DFT results

## SbInO3 [Pna21]
GGA-PBEsol results
ε_s: 41.4

## Sc3Ir2Cu [Cmmm]
r²SCAN-L results
calculated E_g: 0.00 eV

## SrCaNI [P-3m1]
r²SCAN results
V/N: 24.9 A^3/atom

## rock-salt NaBr [Fm-3m]
rev-vdW-DF2 results
formation energy per atom: -1.77 eV per atom
measured: formation enthalpy -361 kJ/mol (compiled standard enthalpy)

## Ca2MgCdO4 [Cmmm]
r²SCAN results
formation energy per atom: -2.60 eV per atom

## Lu3As2S [P-3m1]
HSE results
second-order elastic constant C33: 147.8 GPa
second-order elastic constant C44: 76.77 GPa
ν (Hill average): 0.217
speed of sound (longitudinal, polycrystalline): 4.378 km s⁻¹
polycrystalline transverse sound velocity: 2.633 km s⁻¹
Debye temperature from elastic constants: 309.6 K

## W4GaC2As [P-6m2]
SOGGA results
V/N: 13.1 A^3/atom

## ordered W0.5Mo0.5Se2 [Cm], P = 6 GPa
HSE06+D3 results
calculated E_g (direct): 1.743 eV
measured: W0.5Mo0.5Se2 (alloy, P63/mmc) at ambient pressure: smallest direct gap 1.6 eV (80 K, reflectance)